Computed values

Q: What does GGA-PBE give for VAlO<sub>3</sub> (R3c, rhombohedral) (ferromagnetic order)?
A: The cell volume per atom is 9.5 Å3/atom.

As measured, ZnS (P63mc) has a volume of 19.81 Å³/atom (diffraction).
Task: estimate the GGA-PBEsol result for wurtzite ZnS (P63mc).
Answer: cell volume per atom 19.2 Å3/atom

Q: What does PBE+D3(BJ) give for 2H-NbS<sub>2</sub> (P = 4 GPa)?
A: The cell volume per atom is 17.6 Å3/atom.

Experiment gives unstrained Cs2LiInCl6 (R-3m) a volume of 28.02 Å³/atom (diffraction).
Task: estimate the r2SCAN meta-GGA result for Cs2LiInCl6 (R-3m) (+1.6% biaxial strain in the (0001) plane).
Answer: cell volume per atom 28.9 Å3/atom

As measured, KLiSe (P4/nmm) has a volume of 24.62 Å³/atom (diffraction).
Task: estimate the GGA-PBE result for KLiSe (P4/nmm, tetragonal).
Answer: cell volume per atom 25.0 Å3/atom

Task: estimate the GGA-PBEsol result for La<sub>2</sub>AgCuSi<sub>2</sub> (P-6m2, hexagonal).
Answer: cell volume per atom 21.8 Å3/atom

In the lab, unstrained TiO2 (Pbca) shows a volume of 10.72 Å³/atom (diffraction).
Task: estimate the PET-OMat-S (machine-learned potential) result for brookite TiO2 (Pbca) (-4.5% biaxial strain in the (001) plane).
Answer: cell volume per atom 10.5 Å3/atom

Q: What does SevenNet-0 (machine-learned potential) give for HfRu<sub>2</sub>N<sub>3</sub> (P-3m1, trigonal) (remark: doubtful: it relaxed to a cell whose proportions differ from the given one's by over 8%)?
A: The cell volume per atom is 11.2 Å3/atom.